At the PBEsol+D3(BJ) level, wurtzite indium(III) arsenide (remark: without LO-TO splitting) shows a highest phonon wavenumber at q = 0 (without LO–TO splitting) of 224 cm^-1. As measured, InAs (P63mc) has a highest zone-centre phonon of 217.2 cm⁻¹ (nanostructure, 78 K, Raman scattering).